PtPd<sub>2</sub>Fe (Pmmm, #47) by PET-OMat-S (machine-learned potential) => lowest optical phonon at the zone centre (negative if imaginary) 102.4 cm⁻¹
SnAuMg (F-43m, #216), fixed MgCuSn cell by DFT (PBEsol) => computed band gap 0.0 eV
In<sub>3</sub>Sc<sub>2</sub>B<sub>3</sub>N<sub>8</sub> (Pm, #6) by r2SCAN meta-GGA => mean electron mass 0.27 electron masses
WC-type NbN, under biaxial strain of +0.75% in the (0001) plane by SevenNet-0 (machine-learned potential) => volume 11 Å³ per atom [experiment: unstrained NbN (P-6m2): volume = 10.44 Å³/atom (diffraction)]
AuO<sub>2</sub> (P4<sub>2</sub>/mnm, #136) by DFT (PBEsol) => volume 12 Å³ per atom
cubic LiI by DFT (PBEsol) => shear modulus (Hill average) 15.28 GPa, Young's modulus (Hill average) 37.56 GPa, elastic constant C11 43.80 GPa, elastic constant C12 12.75 GPa, elastic constant C44 15.12 GPa [experiment: shear modulus = 10.89 GPa (NaCl structure, polycrystal, 298 K, Voigt-Reuss-Hill average of single-crystal constants, from single-crystal elastic constants), Young's modulus = 27.45 GPa (NaCl structure, polycrystal, 298 K, Voigt-Reuss-Hill average of single-crystal constants, from single-crystal elastic constants), C11 = 28.5 GPa (rock salt, single crystal), C12 = 14 GPa (single crystal, 298 K), C44 = 13.5 GPa (rock salt, single crystal)]
V<sub>2</sub>Ti<sub>3</sub>HfN<sub>6</sub> (Pmm2, #25) by rSCAN => density of states within about 0.4 eV of the Fermi level 0.539 states/eV per atom
CoIr<sub>6</sub>Fe (P4/mmm, #123) by MACE-MPA-0 (machine-learned potential) (remark: not the ground state) => energy of formation 0.0 eV per atom
AlInO<sub>3</sub> (R32, #155), uniaxially strained by +3% along [1-100], zero transverse strain by HSE06@PBE => computed band gap 3.8 eV
Zn<sub>2</sub>SrGe<sub>2</sub> (I4/mmm, #139), under biaxial strain of +1% in the (001) plane by SevenNet-0 (machine-learned potential) => volume 21 Å³ per atom
Zn<sub>4</sub>RbAs<sub>3</sub> (P4/mmm, #123), +1.5% biaxial strain parallel to (001), zero out-of-plane strain by r2SCAN meta-GGA => energy relative to the unstrained cell 3.446 meV/atom, mean in-plane stress, positive in tension 1.588 GPa
Ca<sub>3</sub>GeS (Pnma, #62) by r2SCAN meta-GGA => energy of formation -1.3 eV per atom
GaS (F-43m, #216) by PBE+D3(BJ) => energy of formation -0.3 eV per atom [experiment: GaS (P63/mmc): formation enthalpy = -194.1 kJ/mol (298 K)]
In<sub>3</sub>Sc<sub>2</sub>YN<sub>6</sub> (C2, #5) by DFT (PBEsol) => volume 12 Å³ per atom
VCrCN (P4/mmm, #123) by MACE-MPA-0 (machine-learned potential) => elastic constant C44 109.7 GPa, Poisson's ratio (Hill average) 0.283, longitudinal speed of sound in a polycrystal 8.645 km/s, transverse speed of sound in a polycrystal 4.758 km/s, elastic Debye temperature 775.2 K
YAl3O6 (C2/m), -2.4% biaxial strain in the (001) plane by GLLB-SC (remark: doubtful) => hole mass (harmonic mean over directions) 1.400 m_e
MnSi<sub>2</sub> (I4/mmm, #139) by SevenNet-l3i5 (machine-learned potential) (remark: doubtful: it relaxed to a cell whose proportions differ from the given one's by over 8%) => shear modulus (Hill average) 69.57 GPa, Young's modulus (Hill average) 187.1 GPa, energy relative to the I4/mcm structure -31.65 meV/atom, Poisson's ratio (Hill average) 0.345, longitudinal speed of sound in a polycrystal 7.547 km/s, transverse speed of sound in a polycrystal 3.674 km/s
CuZrTa (I4mm, #107) by r2SCAN meta-GGA (remark: doubtful) => mean Fermi velocity 3.241 10⁵ m/s
ordered AlP<sub>0.75</sub>As<sub>0.25</sub> (Amm2, #38) by DFT (PBE) => density 2.663 g/cm³, mean distance to the nearest neighbour 2.395 Å, lattice constant a 3.932 Å, lattice constant b 7.865 Å, lattice constant c 11.12 Å, mean distance from the Al site to its 4 nearest neighbours 2.408 Å
quartz-type AlAsO<sub>4</sub>, fixed AlPO<sub>4</sub> cell by DFT (PBE) => mean distance to the nearest neighbour 1.712 Å, mean distance from the As site to its 4 nearest neighbours 1.704 Å
B2 AlCo (Pm-3m, #221) by DFT (PBEsol) (remark: doubtful) => mean Fermi velocity 2.944 10⁵ m/s
ordered W<sub>0.75</sub>Mo<sub>0.25</sub>Se<sub>2</sub> (Pmm2, #25), ε_[100] = +1.6%, uniaxial by GFN1-xTB (tight binding) => hole mass (harmonic mean over directions) 0.716 m_e, energy relative to the unstrained cell 2.356 meV/atom, uniaxial stress, positive in tension 2.443 GPa
TaScSr<sub>2</sub>O<sub>6</sub> (Amm2, #38) by DFT (PBEsol) (remark: doubtful) => mean electron mass 0.45 electron masses
ordered W<sub>0.5</sub>Mo<sub>0.5</sub>O<sub>3</sub> (P4/mmm, #123) by DFT (PBE) => volume 14 Å³ per atom
GaTlS<sub>2</sub>, 2D form by DFT (PBEsol) (remark: doubtful) => ionization potential 5.6 eV
ZrHfSr<sub>2</sub>O<sub>6</sub> (P4/mbm, #127), under biaxial strain of -1.2% in the (001) plane by DFT (PBE) => volume 14 Å³ per atom
VTaS<sub>5</sub> (Pm, #6) by DFT-LDA => density of states within about 0.2 eV of the Fermi level 0.505 states/eV per atom
In (Im-3m) by DFT (PBEsol) => density of states within about 0.2 eV of the Fermi level 0.466 states/eV per atom, mean Fermi velocity 15.08 10⁵ m/s, elastic constant C11 43.92 GPa, elastic constant C12 47.66 GPa, elastic constant C44 10.87 GPa
PtCoGeSi (Pm, #6) by r2SCAN meta-GGA => volume 14 Å³ per atom
InB2As3 (P-6m2) by PBE+D3(BJ) => density of states within about 0.4 eV of the Fermi level 0.298 states/eV per atom
sarcopside-type Ni<sub>3</sub>P<sub>2</sub>O<sub>8</sub> (P2<sub>1</sub>/c, #14) by mBJ (remark: doubtful) => hole mass (harmonic mean over directions) 2.063 m_e
CoCuYP<sub>2</sub> (I-4m2, #119), ε_[001] = -1.5%, uniaxial by PW91 => density of states within about 0.2 eV of the Fermi level 0.346 states/eV per atom